Simulation summary

| Compound | Symmetry | System | Functional | Volume per atom [Å³/atom] | experimental value |
|---|---|---|---|---|---|
| CsKPdI2Cl2 | P2/m | - | r²SCAN | 37.8 | - |
| Hg₃Zn₃S₄Te₂ | Cm | - | Stillinger-Weber (force field) | 25.2 | - |
| Ti3Cu2 | I4/mmm | - | SevenNet-0 (machine-learned potential) | 15.1 | - |
| calcium-intercalated graphite (CaC₆) | - | - | r²SCAN | 10.3 | - |
| NbAu2 | P6/mmm | - | r2SCAN+rVV10 | 17.2 | volume 16.69 Å³/atom (diffraction) |
| Sr₂HgP₂ | I4/mmm | - | r2SCAN0 | 31.1 | - |
| TeCl | C2/m | - | r2SCAN+D3(BJ) | 29.6 | - |
| Zn₄Cu₄As₃P | I4mm | - | PET-OMAD-S (machine-learned potential) | 14.9 | - |
| Rb₂Na₂SeTe | P4mm | - | r²SCAN | 34.3 | - |
| Sn2SSe3 | P-1 | - | r2SCAN+rVV10 | 26.0 | - |
| chalcopyrite copper aluminium diselenide | - | - | PET-OMAD-S (machine-learned potential) | 21.3 | volume 21.54 Å³/atom (diffraction) |
| B₅As₂Sb₃ | Imm2 | - | r²SCAN | 16.3 | - |
| TlHSe | P1̄ | - | rev-vdW-DF2 | 26.8 | - |
| InGaAlAs₃ | P3m1 | - | PBEsol+D3(BJ) | 23.9 | - |
| MoRh | P2/m | - | r²SCAN | 14.5 | - |
| SiBr₂Cl | C2/m | at 2 GPa | LDA | 24.6 | - |
| Co2NiIn2 | R3m | - | r²SCAN | 14.9 | - |
| V₂Ni | Fmmm | - | optB86b-vdW | 12.1 | - |
| VHfS₃Se | P3m1 | - | LDA | 18.8 | - |
| Co₃TlAl₂ | P4/mmm | - | r²SCAN | 12.8 | - |
| Ba₂PdCuP₂ | P6̄m2 | - | r²SCAN | 23.9 | - |
| LuCu₄In | F4̄3m | - | OFR2 | 14.7 | - |
| K₂Na₂TiTe₄ | C222 | +1% biaxial strain in the (100) plane | r²SCAN | 41.4 | - |
| Be₄CdTe₅ | I4̄m2 | - | PBEsol | 24.3 | - |